Compound; Space group; Case; Functional; Remark; Result; experiment
LaZrNO2; Pmma; at 5 GPa; r²SCAN; -; "longest distance from La to its first shell of neighbours 2.411 Å; change in volume -2.788 %"; -
trigonal Te; P3_121, no. 152; +2.25% uniaxial strain along [1-100], other dimensions held; GGA-PBEsol; -; lowest optical phonon at the zone centre (negative if imaginary) 80.22 cm⁻¹; -
ordered In0.5Ga0.5Te; -; atomically thin sheet; GGA-PBEsol; -; formation energy -0.3 eV/atom; -
Cu4In3Sn; Pmm2, no. 25; +2% uniaxial strain along [100]; GGA-PBE; -; "longest distance from Sn to its first shell of neighbours 2.833 Å; mean transverse strain -0.639 %"; -
RuCuAl4; P21/m; -1.5% uniaxial strain along [001]; GGA-PBEsol; -; "lattice constant a 4.137 Å; lattice constant b 5.648 Å; lattice constant c 8.153 Å; density 4.759 g/cm³; mean distance to the nearest neighbour 2.469 Å; shortest distance from Al to its first shell of neighbours 2.459 Å"; -
ordered InSb0.8As0.2; R3m, no. 160; -3% uniaxial strain along [0001]; GGA-PBEsol; -; volume 33 Å³/atom; -
Al2HfO6Sr; Imm2, no. 44; -; GGA-PBEsol; doubtful; hole mass (harmonic mean over directions) 1.176 m_e; -
MoS2Se2W; P3m1, no. 156; +0.5% biaxial strain in the (0001) plane; DFT-LDA; -; mean electron effective mass 0.52 m_e; -
In2S3Sb2Te3; Cm, no. 8; -; GGA-PBEsol; -; volume 27 Å³/atom; -
HfTaTe4; P2/m, no. 10; -; PW91; doubtful: it includes the strain energy of another functional's geometry; formation energy -0.5 eV/atom; -
Au2LaSi2; I4/mmm, no. 139; -; PET-OMAD-S (machine-learned potential); -; volume 19 Å³/atom; volume = 19.15 Å³/atom (diffraction)
HfSe2; -; atomically thin sheet; GGA-PBEsol; -; electron affinity 5.0 eV; -